Simulation summary

HSE06 gives rhombohedral bismuth triiodide (R-3, #148) a calculated E_gap of 3.23 eV. Experimentally, BiI3 (R-3) has a band gap of 1.69 eV (optical absorption).